First-principles data

Formula  Space group  Case  Functional  Calculated E_g (direct) [eV]  lab value
GaAl2N3 (gallium aluminum nitride)  #164  under 4 GPa  B3PW91  5.984  GaAl2N3 (alloy, P63mc): band gap = 4.87 eV (film, optical transmittance and reflectance)